| crystal | space group | system | functional | remark | result | experiment |
|---|---|---|---|---|---|---|
| rhombohedral MoPd3 | No. 166 | - | r2SCAN meta-GGA | - | formation energy 0.0 eV/atom | - |
| tetragonal CdZn4Se5 | No. 119 | - | DD-RSH-CAM with spin-orbit coupling | - | computed band gap 2.6 eV | Cd0.2Zn0.8Se (alloy, zincblende, F-43m): band gap = 2.37 eV (film, 300 K, spectroscopic ellipsometry) |
| TiGaAl2 | I4/mmm | - | r2SCAN meta-GGA | - | bulk modulus 115 GPa | - |
| orthorhombic TlTaSe3 | No. 62 | - | HSE06+D3 | - | volume 24 Å³/atom | - |
| triclinic InRe4C14O14I3 (100) surface | No. 2 | - | r²SCAN+rVV10 | perhaps lowered by a distortion | surface energy 0.1 J/m2 | - |
| Hg3In2Se6 | C2 | - | r²SCAN+rVV10 | - | net magnetic moment 0.0 μB/atom | - |
| AlN | - | neutral N vacancy | r2SCAN meta-GGA | - | change of the net moment by a vacancy 1 μB | - |
| CuGePS | R3m | - | r2SCAN meta-GGA | - | bulk modulus 87 GPa | - |